According to PBEsol, AgCuNiSn in R3m (at 5 GPa) has a density of states N(E) averaged over approximately EF ± 0.2 eV of 0.402 states/eV per atom.

At the r2SCAN level, SnVS4 in P2/m, monoclinic (-0.8% [001] uniaxial strain) shows a density of states N(E) averaged over approximately EF ± 0.2 eV of 0.450 states/eV per atom, a spin polarization P close to the Fermi level of 75.79 % and a maximum local spin moment of 1.205 Bohr magnetons.

According to LDA+U, a sheet of CdSnBr6 (on the lattice of ZnSnBr6) has an E_vac − E_CBM of 5.10 eV.

According to GW (G0W0 from PBE), HfSnO4 in I4_1/a, tetragonal (using the SnGeO4 cell parameters) has a calculated minimum direct band gap of 5.280 eV.

According to LDA, Nb3TaSe8 in P2/m, monoclinic (+1.5% [100] uniaxial strain) has a density of states N(E) averaged over approximately EF ± 0.4 eV of 0.629 states/eV per atom.

According to r2SCAN+D4, Cu2InGaO4 in P-6m2 (-0.75% uniaxial strain along [0001]) has an average volume per atom of 12.1 Å³ per atom.

At the HSE06@PBE level, α-quartz BeF2 shows a calculated minimum direct band gap of 10.60 eV.

At the PET-OMAD-S (machine-learned potential) level, alpha-Ta5Si3 ((001) biaxial strain, ε = +2.4%) shows an energy difference ΔE with respect to the unstrained lattice of 21.17 meV/atom and a mean in-plane stress σ∥ (positive = tensile) of 8.689 GPa.

According to LDA, a two-dimensional crystal of ZrTe2 (uniaxial strain εxx = +0.5%, x ∥ shortest lattice vector) has a work function Φ of 5.11 eV.

According to PET-OMat-S (machine-learned potential), V2SiGe3 in Amm2 has a Voigt–Reuss–Hill shear modulus of 96.33 GPa and a VRH Young's modulus of 235.5 GPa.

At the rev-vdW-DF2 level, GeBiSbTe4 in R3m, rhombohedral shows an average volume per atom of 31.8 Å³ per atom.

At the MACE-MPA-0 (machine-learned potential) level, TaTiC2 in P4/mmm, tetragonal shows an average volume per atom of 10.7 Å³ per atom.

According to PBEsol, RbSn2PCl6 in P4/mmm (-2.4% biaxial strain in the (100) plane) has a density of states N(E) averaged over approximately EF ± 0.2 eV of 1.377 states/eV per atom, an energy difference ΔE with respect to the unstrained lattice of 8.375 meV/atom and a mean in-plane stress σ∥ (positive = tensile) of -1.957 GPa.

According to HSE06@PBE, Sn3ZnO4 in P4mm, tetragonal has a calculated band-gap energy of 1.58 eV.

At the PBE level, SnCuAg2 in Fm-3m, cubic (remark: without LO-TO splitting) shows a maximum zone-center phonon frequency (no LO-TO splitting) of 134 cm⁻¹.

According to PBE+U, MoGd2C2 in Pnma, orthorhombic has a lattice constant a of 6.713 Å, a length of lattice vector b of 5.226 Å and a lattice parameter c of 10.10 Å.

At the HSE06@PBE level, Li8PbO6 in R-3 shows a calculated minimum direct band gap of 4.209 eV.

At the PBEsol level, Ni3Pd4 in R-3m, rhombohedral (spin-unpolarized) shows an energy with respect to the ferromagnetically initialized state of 84.07 meV per Ni atom.

At the RPBE level, MoW5N6 in P-6m2, hexagonal shows a density of states N(E) averaged over approximately EF ± 0.4 eV of 0.536 states/eV per atom.

At the TPSS level, SiGeO4 in Cmmm, orthorhombic shows an average volume per atom of 8.8 Å³ per atom.

According to SevenNet-0 (machine-learned potential), ZnHfO3 in R3c has a bulk modulus B of 182 GPa.

According to r2SCAN, Ir2PtPdSi4 in Pm (-0.8% biaxial strain in the (001) plane) has a density of states N(E) averaged over approximately EF ± 0.2 eV of 0.157 states/eV per atom, an energy difference ΔE with respect to the unstrained lattice of 2.125 meV/atom and a mean in-plane stress σ∥ (positive = tensile) of -2.956 GPa.

At the revPBE level, CdSbGaS4 in I-4 (remark: doubtful: it includes the strain energy of another functional's geometry) shows a formation energy of -0.33 eV atom⁻¹.

At the optB88-vdW level, Nb2BiTaLi4O12 in R3, rhombohedral shows an electron effective mass m* of 2.41 m0.

At the PBE level, a two-dimensional crystal of Pt3SeS5 (under an in-plane biaxial strain of +1.5%) shows a calculated minimum direct band gap of 1.724 eV.

According to GFN1-xTB (tight binding), γ-CuI in F-43m (+2% biaxial strain in the (111) plane, other dimensions held) has a calculated band-gap energy of 2.61 eV. Experimentally, unstrained CuI (F-43m) has a band gap of 2.95 eV.

At the PET-OMat-S (machine-learned potential) level, hcp Cu in P6_3/mmc, hexagonal ((11-20) biaxial strain, ε = +2.4%) shows an energy difference ΔE with respect to the unstrained lattice of 9.231 meV/atom and a mean in-plane stress σ∥ (positive = tensile) of 5.231 GPa.

At the r2SCAN level, Pt2PdNiSi4 in Pm (remark: doubtful: it includes the strain energy of another functional's geometry) shows a formation energy of -0.60 eV atom⁻¹.

According to PET-OMat-S+D3(BJ) (machine-learned potential), SnNa2TeO6 in R-3, rhombohedral has a second-order elastic constant C44 of 58.83 GPa.

According to PET-MAD-S 1.6 (machine-learned potential), Al2PSb in R3m, rhombohedral ((0001) biaxial strain, ε = -1.6%) has a lowest Γ-point phonon frequency excluding acoustic modes (imaginary reported as negative) of 74.90 cm⁻¹.

At the r2SCAN level, WO3 in P4/nmm shows an average volume per atom of 13.9 Å³ per atom. When it is measured, the volume is 13.83 Å³/atom (diffraction).

According to optB88-vdW, NbHf3O8 in P-4m2, tetragonal (remark: doubtful: it includes the strain energy of another functional's geometry) has a formation energy of -3.52 eV atom⁻¹.